DFT results

Task: estimate the DFT-PBEsol result for orthorhombic ZrVTi<sub>2</sub>Si<sub>4</sub> (Pmmm).
Answer: computed energy gap 0.00 eV

Task: estimate the DFT-r2SCAN result for hexagonal Ta<sub>2</sub>NbWC<sub>4</sub> (P-6m2) (-3% equibiaxial strain in (0001), other strain components zero).
Answer: computed energy gap 0.00 eV

Task: estimate the DFT (LDA) result for hexagonal HfC (P6<sub>3</sub>/mmc) (at the lattice parameters of HfN).
Answer: computed energy gap 0.00 eV

Task: estimate the HSE06@PBE result for orthorhombic RbCaBr<sub>2</sub>I (Pmma).
Answer: computed energy gap 4.41 eV

Q: What does GW (G0W0 from PBE) give for trigonal Mo<sub>2</sub>Se<sub>3</sub>Te (P3m1)?
A: The computed energy gap is 0.95 eV.
In the lab, Mo2Se3Te (alloy, P63/mmc) shows an optical gap of 1.42 eV (1 layer, photoluminescence peak).

Task: estimate the HSE06@PBE result for cubic NaAg<sub>3</sub>Li<sub>4</sub>S<sub>4</sub> (P-43m).
Answer: computed energy gap 2.10 eV

Q: What does HSEsol give for monoclinic Ge<sub>2</sub>Sb<sub>2</sub>Te<sub>5</sub> (Cm) (-3% equibiaxial strain in (001), other strain components zero)?
A: The computed energy gap is 0.00 eV.
Measurements on unstrained Ge2Sb2Te5 (amorphous) find an optical gap of 0.7 eV (optical absorption).

Q: What does SCC-DFTB (tight binding) give for 4H diamond (C) (P63/mmc) (+1.6% uniaxial strain along [0001], other dimensions held)?
A: The computed energy gap is 6.44 eV.
Experimentally, unstrained C (diamond, Fd-3m) has a band gap of 5.6 eV.

Q: What does LDA (VWN) give for trigonal HgZnTe<sub>2</sub> (P3m1) (at the lattice parameters of CdZnTe<sub>2</sub>)?
A: The computed energy gap is 0.00 eV.

Task: estimate the DFT-r2SCAN result for MoNb2CN2 (P3m1).
Answer: computed energy gap 0.00 eV

Q: What does HSEsol give for Pb3HfTi2O9 (P4mm)?
A: The computed energy gap is 2.75 eV.

Task: estimate the PBEsol+D3(BJ) result for HgBe3S2Se2 (Pmm2) (+1% biaxial strain in the (010) plane).
Answer: computed energy gap 1.38 eV

Q: What does DFT (LDA) give for CuO (P4/nmm) (on the lattice of SnO)?
A: The computed energy gap is 0.00 eV.

Q: What does DFT-r2SCAN give for CSi3 (R3m) (+2.4% biaxial strain in the (0001) plane, other dimensions held)?
A: The computed energy gap is 0.00 eV.

Q: What does DFT-HSE06 give for trigonal Al<sub>2</sub>NP (P3m1) (at the lattice parameters of Ga<sub>2</sub>NP)?
A: The computed energy gap is 0.47 eV.

Q: What does DFT (LDA) give for hexagonal MnBN<sub>2</sub> (P-6m2)?
A: The computed energy gap is 0.00 eV.